Calculated properties

Task: estimate the DFT-PBEsol result for orthorhombic TiWTaC3 in Imm2.
Answer: bulk modulus K 336 GPa

Q: What does DFT-PBEsol give for monoclinic KRbLaYS4 in P2/m?
A: The bulk modulus K is 43 GPa.

Task: estimate the DFT-PBEsol result for monoclinic LuInF4 in C2/c.
Answer: bulk modulus K 17 GPa

Task: estimate the PET-OMAD-S (machine-learned potential) result for chalcopyrite magnesium silicon phosphide.
Answer: bulk modulus K 74 GPa

Q: What does PET-OMat-S (machine-learned potential) give for orthorhombic ordered W0.5Mo0.5Pt in Pmmm?
A: The bulk modulus K is 272 GPa.

Q: What does DFT-PBEsol give for rhombohedral ordered Mg0.75Cd0.25Ge2 in R-3m?
A: The bulk modulus K is 55 GPa.

Q: What does DFT-PBEsol give for monoclinic BaFeSO in P21/m (remark: doubtful: it relaxed to a cell whose proportions differ from the given one's by over 8%)?
A: The bulk modulus K is 67 GPa.

Task: estimate the DFT (r2SCAN) result for B2 MgLa in Pm-3m.
Answer: bulk modulus K 34 GPa

Task: estimate the PET-OMat-S (machine-learned potential) result for monoclinic In6Bi3Pt in Cm (remark: doubtful: it relaxed to a cell whose proportions differ from the given one's by over 8%).
Answer: bulk modulus K 31 GPa

Q: What does PET-OMat-S (machine-learned potential) give for Co2GeS4 in I-42m (remark: doubtful: it relaxed to a cell whose proportions differ from the given one's by over 8%)?
A: The bulk modulus K is 41 GPa.

Task: estimate the hybrid DFT (HSE06) result for SrSnSO6 in P312.
Answer: bulk modulus K 118 GPa

Task: estimate the PET-OMAD-S (machine-learned potential) result for ε-iron.
Answer: bulk modulus K 307 GPa
In the lab, Fe (bcc, Im-3m) shows a bulk modulus of 160 GPa.

Task: estimate the DFT-PBEsol result for Cu6Se3S in R3.
Answer: bulk modulus K 87 GPa

Task: estimate the DFT-PBEsol result for tetragonal CaN2 (calcium diazenide) in I4/mmm.
Answer: bulk modulus K 92 GPa
In the lab, it shows a bulk modulus of 89 GPa (298 K, synchrotron powder XRD in a diamond-anvil cell).

Q: What does r2SCAN+D3(BJ) give for rhombohedral LuFClI in R3m?
A: The bulk modulus K is 32 GPa.

Task: estimate the SevenNet-l3i5 (machine-learned potential) result for tetragonal Au3InSb2 in I4/mmm.
Answer: bulk modulus K 71 GPa